DFT results

With PBE+D3(BJ), we obtain for ReS3SeTa (P3m1) a volume of 19 Å³ per atom.

Calculations on SiGe (P-6m2) with SCAN yield a volume of 21 Å³ per atom.

Calculations on B2CoFe2Pt (Cm) with SevenNet-0 (machine-learned potential) yield a volume of 10 Å³ per atom.

With MACE-MPA-0 (machine-learned potential), we obtain for Nb3ZrN4 (Pm-3m) a volume of 11 Å³ per atom.

With DFT (r2SCAN), we obtain for Cd3Se4Zn (P-43m) a volume of 27 Å³ per atom.

With DFT (PBEsol), we obtain for K2CdHgI6 (P4/mmm) (at 4.5 GPa) a volume of 35 Å³ per atom.

With DFT (PBEsol), we obtain for FeMn2Ni (P4/mmm) (-0.75% biaxial strain parallel to (100)) a volume of 11 Å³ per atom.

Calculations on BaGe3O9Sn (P-6c2) (+1.2% biaxial strain parallel to (10-10)) with rigid-ion Morse (force field) yield a volume of 16 Å³ per atom. Measurements on unstrained BaGe3O9Sn (P-6c2) find a volume of 15.04 Å³/atom (diffraction).

Calculations on Ba2O6TiZr (Fm-3m) (uniaxial [110] strain of +0.5%) with DFT (PBE) yield a volume of 14 Å³ per atom.

With PBE+D3(BJ), we obtain for CdSnO2 (P4/nmm) a volume of 16 Å³ per atom.

Calculations on AsCa4Sb (I4mm) with DFT (r2SCAN) yield a volume of 30 Å³ per atom.

Calculations on O8Ti3Zr (Cm) with rigid-ion Morse (force field) yield a volume of 12 Å³ per atom.

Calculations on GeMoSi (I4mm) with DFT (PBEsol) yield a volume of 14 Å³ per atom.

Calculations on AsGa5P4 (R3m) (uniaxial [1-100] strain of +0.8%) with SevenNet-l3i5 (machine-learned potential) yield a volume of 21 Å³ per atom.

Calculations on SnS2 (I-42d) with SevenNet-l3i5 (machine-learned potential) (remark: doubtful: it relaxed to a cell whose proportions differ from the given one's by over 8%) yield a volume of 31 Å³ per atom.

Calculations on Se5TaV (Pm) (external pressure of 4 GPa) with PET-OMat-S (machine-learned potential) yield a volume of 23 Å³ per atom.

Calculations on SeTe7V3W (Pm) (+0.5% biaxial strain parallel to (001)) with rev-vdW-DF2 yield a volume of 24 Å³ per atom.

With DFT (r2SCAN), we obtain for Pb9Si7 (Cm) a volume of 31 Å³ per atom.

With Tersoff (force field), we obtain for Ge7Si (P3m1) (uniaxial [11-20] strain of -1.5%) a volume of 22 Å³ per atom.

With MACE-MPA-0 (machine-learned potential), we obtain for α-CTa2 a volume of 14 Å³ per atom. Experiment gives it a volume of 13.77 Å³/atom (293 K, diffraction).

With DFT (PBEsol), we obtain for Ru2S7Sr3 (C2/m) (external pressure of 1 GPa) a volume of 21 Å³ per atom.

Calculations on Al2O6SrZr (P4/mmm) (external pressure of 4 GPa) with rigid-ion Morse (force field) yield a volume of 10 Å³ per atom.

Calculations on CdTe (I4/mmm) with DFT-LDA yield a volume of 26 Å³ per atom. In the lab, CdTe (F-43m) shows a volume of 34.01 Å³/atom (diffraction).

With DFT (PBEsol), we obtain for BaCaSi4 (C2221) (+1.5% biaxial strain parallel to (010)) a volume of 24 Å³ per atom.

Calculations on HfN4NbTa2 (P3m1) (P3m1 site ordering, fraction of unlike pairs = 10%) with MACE-MPA-0 (machine-learned potential) yield a volume of 11 Å³ per atom.

Calculations on γ-Mg2O4Si with DFT (PBEsol) yield a volume of 9 Å³ per atom. Experiment gives it a volume of 9.36 Å³/atom (diffraction).

Calculations on O5PbRb6 (I4mm) with MACE-MPA-0 (machine-learned potential) yield a volume of 22 Å³ per atom.

With DFT (PBE), we obtain for Al2Co2Hf (Pbcm) a volume of 14 Å³ per atom.

Calculations on In2Ga3AlAs6 (P3m1) with DFT (PBEsol) yield a volume of 25 Å³ per atom.

With DFT (PBE), we obtain for InPdY (F-43m) a volume of 25 Å³ per atom.

With PBE+D3(BJ), we obtain for S3Se3Sn2V (P3m1) a volume of 22 Å³ per atom.

Calculations on GeO8Si2Sn (Cmm2) with MACE-MPA-0+D3(BJ) (machine-learned potential) yield a volume of 9 Å³ per atom.